Computed values

## matlockite-type BiOCl
vdW-DF-cx results
cell length a: 3.894 Å
c-axis lattice parameter: 7.317 Å
expt.: a = 3.898, c = 7.395 Å (tetragonal)

## skutterudite CoAs3
PBE+U results
mean atomic volume: 17.6 Å^3/atom
expt.: volume = 17.26 Å³/atom (diffraction)

## Bi12SiO20 (space group I23)
HSEsol results
ΔEf: -1.36 eV/atom

## cerium boride (CeB4) (space group P4/mbm)
PBE0 results
ΔEf: -0.55 eV/atom

## NaCl-type RbH
vdW-DF2 results
ΔEf: -0.32 eV/atom
expt.: formation enthalpy = -52.3 kJ/mol (powder, tabulated standard enthalpy of formation)

## NH6AsO4 (space group I-42d)
DFT-PBEsol results
ε∞: 2.57

## melilite-type Sr2CdGe2OS6
B3LYP results
theoretical band-gap energy: 3.68 eV
expt.: band gap = 3.13 eV (tetragonal)

## Mn-Pt compound MnPt (space group P4/mmm)
vdW-DF2 results
spin moment at the Mn site: 3.79 Bohr magnetons
expt.: ordered moment = 4.3 μB (for Mn, neutron diffraction)

## ZrSeS (space group P3m1)
revPBE results
remark: it relaxed far from the starting structure
theoretical lowest direct bandgap: 1.30 eV

## sodalite-type Ca4Al6WO16 (space group I-43m)
r²SCAN+D4 results
stiffness matrix element C33: 115 GPa
stiffness matrix element C44: 56.6 GPa
stiffness matrix element C66: 56.6 GPa

## CsCl-type TlI (space group Pm-3m)
rev-vdW-DF2 results
theoretical band-gap energy: 1.59 eV
expt.: TlI (Cmcm): band gap = 2.79 eV

## CdI2-type VCl2 (space group P-3m1)
HSE06+D3 results
spin moment at the V site: 2.46 Bohr magnetons

## tetragonal TlInSe2 (space group I4/mcm)
DFT-r2SCAN results
compression modulus: 28 GPa

## Bi2O2Se (space group I4/mmm)
r²SCANh results
remark: of the electrons alone, at long wavelengths
refractive index (RI): 3.20
birefringence magnitude: 0.378

## calcium vanadium oxide (CaV2O6) (space group C2/m)
r²SCAN+rVV10 results
cell length a: 9.726 Å
unit cell dimension b: 3.629 Å
c-axis lattice parameter: 7.103 Å
lattice parameter β: 105.16 deg
expt.: a = 10.063, b = 3.674, c = 7.04 Å (powder, synchrotron X-ray diffraction, on the paper's own axes)

## B2 RuGa (space group Pm-3m)
HSEsol results
mean atomic volume: 13.1 Å^3/atom
expt.: volume = 13.64 Å³/atom (diffraction)

## orthorhombic perovskite ScAlO3
vdW-DF-cx results
modulus of elasticity in shear (isotropic): 125 GPa
aggregate Young's modulus: 316 GPa
polycrystalline Poisson's ratio ν: 0.259
stiffness matrix element C11: 443 GPa
stiffness matrix element C12: 152 GPa
stiffness matrix element C13: 137 GPa
expt.: shear modulus = 140 GPa (perovskite, isotropic aggregate)

## fcc Ir (space group Fm-3m)
r²SCAN+rVV10 results
mean atomic volume: 14.1 Å^3/atom
expt.: volume = 14.15 Å³/atom (diffraction)

## cesium indium telluride (CsInTe2) (space group C2/c)
DFT-PBE results
cell length a: 12.673 Å
unit cell dimension b: 12.673 Å
c-axis lattice parameter: 18.498 Å
lattice parameter β: 99.84 deg

## holmium cobalt oxide (HoCoO3) (space group Pnma)
LAK results
remark: 4f levels left out
theoretical band-gap energy: 1.50 eV

## Lu-Co compound LuCo3 (space group R-3m)
r²SCAN+D3 results
mean atomic volume: 13.8 Å^3/atom

## Zr2SnC MAX phase (space group P6_3/mmc)
PBE+D3 results
mean atomic volume: 17.6 Å^3/atom

## NbRh3 (space group Pm-3m)
r²SCAN-L results
ΔEf: -0.52 eV/atom

## NaCl-type YbAs
DFT (LDA) results
ΔEf: -1.22 eV/atom
expt.: formation enthalpy = -61.8 kcal/mol (NaCl structure)